First-principles data

HfP<sub>2</sub>Se<sub>7</sub> in No. 12 was studied in r²SCAN+rVV10, where its cell volume per atom equals 26.2 Å3/atom.
Cu<sub>3</sub>FeO<sub>3</sub> in No. 38 was studied in r²SCAN+U, where its cell volume per atom equals 10.8 Å3/atom.
Within r²SCAN+rVV10, GeSi2Te5 in P21/c is found to have a cell volume per atom of 32.7 Å3/atom.
Within r²SCAN, SrAlSbO<sub>4</sub> in No. 14 is found to have a cell volume per atom of 17.5 Å3/atom.
CuB2O4 in I-4 was studied in r²SCAN+U, where its cell volume per atom equals 8.2 Å3/atom. Measurements on CuB2O4 (I-42d) find a volume of 8.90 Å³/atom (diffraction).
Within GGA-PBEsol, Ni<sub>2</sub>Pd<sub>6</sub>Te in No. 12 is found to have a cell volume per atom of 14.7 Å3/atom.
Sr5O4 in P4/nmm was studied in r²SCAN, where its cell volume per atom equals 20.5 Å3/atom.
Sc<sub>5</sub>Pd<sub>2</sub>Sb in No. 140 was studied in GGA-PBEsol, where its cell volume per atom equals 20.4 Å3/atom.
Within r²SCAN+rVV10, KTlBr<sub>4</sub> in No. 19 is found to have a cell volume per atom of 33.0 Å3/atom.
Ni<sub>3</sub>Fe<sub>5</sub>AlCr<sub>3</sub>O<sub>15</sub>N in No. 8 was studied in r²SCAN, where its cell volume per atom equals 10.1 Å3/atom.
Cu<sub>2</sub>HgRuSe<sub>4</sub> in No. 4 was studied in r²SCAN+rVV10, where its cell volume per atom equals 19.2 Å3/atom.
GaRhWO<sub>6</sub> in No. 102 was studied in r²SCANh, where its cell volume per atom equals 10.5 Å3/atom.